At the optB88-vdW level, a mercury atom occupying a zinc lattice site in K2ZnGe2O6 (No. 20) (1/4 substitution) shows a calculated widest gap near the Fermi level of 2.548 eV and a calculated gap between filled and empty levels of 2.548 eV.
According to DFT-LDA, a cadmium atom occupying a bismuth lattice site in Bi2Ge3O9 (No. 176) (1/4 substitution) (remark: doubtful: the moment doesn't fit the electron count, so bands are partly filled on this k-mesh) has a calculated widest gap near the Fermi level of 2.849 eV and a calculated gap between filled and empty levels of 0.000 eV.
At the HSE level, Na2TiTeO6 (R3) shows a calculated widest gap near the Fermi level of 4.399 eV and a calculated gap between filled and empty levels of 4.399 eV.
At the HSE level, Rb7Au5O2 (No. 71) (remark: doubtful: a label or description may not fit the structure that was computed) shows a calculated widest gap near the Fermi level of 0.262 eV and a calculated gap between filled and empty levels of 0.262 eV.
At the HSE level, a calcium atom occupying a scandium lattice site in rhombohedral ScCuO2 (1/7 substitution) shows a calculated widest gap near the Fermi level of 3.220 eV, a calculated gap between filled and empty levels of 0.000 eV, a net spin moment of the cell of 1 μB and a largest spin moment on one atom of 0.187 μB. As measured, undoped ScCuO2 (3-layer polytype, R-3m) has an optical gap of 3.88 eV (powder, UV-vis absorption spectra).
According to r²SCAN, a phosphorus atom occupying a nitrogen lattice site (site 1 of 6) in ordered YSc1.5Al0.5N3 (No. 6) (1/12 substitution) has a calculated widest gap near the Fermi level of 0.573 eV and a calculated gap between filled and empty levels of 0.573 eV.
At the DD-r2SCANH level, neutral antimony on the aluminum site (next to 4 As) in ordered AlAs0.8Sb0.2 (No. 44) (periodic cell with 30 atoms) (remark: doubtful) shows a calculated widest gap near the Fermi level of 0.719 eV.
At the HSE level, a cobalt atom occupying an aluminum lattice site (site 1 of 3) in Cu3GaAl2Se6 (No. 5) (1/8 substitution) shows a calculated widest gap near the Fermi level of 1.677 eV, a calculated gap between filled and empty levels of 0.000 eV, a net spin moment of the cell of 2 μB and a largest spin moment on one atom of 2.513 μB.
At the HSE level, a tellurium atom occupying a sulfur lattice site (next to 1 Mg and 3 Zn) in MgZn2S2Se (No. 8) (1/12 substitution) shows a calculated widest gap near the Fermi level of 3.074 eV and a calculated gap between filled and empty levels of 3.074 eV.
At the M05-2X level, a phosphorus atom occupying an aluminum lattice site in alpha-aluminum(III) oxide (1/16 substitution) shows a calculated widest gap near the Fermi level of 8.221 eV and a calculated gap between filled and empty levels of 8.221 eV. Experimentally, undoped Al2O3 (α (sapphire), R-3c) has a band gap of 8.8 eV.
According to r²SCAN, a platinum atom occupying a rhodium lattice site in YRhF6 (No. 148) (1/4 substitution) has a calculated widest gap near the Fermi level of 1.222 eV and a calculated gap between filled and empty levels of 1.222 eV.
At the AK13 level, neutral arsenic on the sulfur site in AgAsS (No. 62) (periodic cell with 48 atoms) shows a calculated widest gap near the Fermi level of 0.285 eV and a calculated gap between filled and empty levels of 0.000 eV.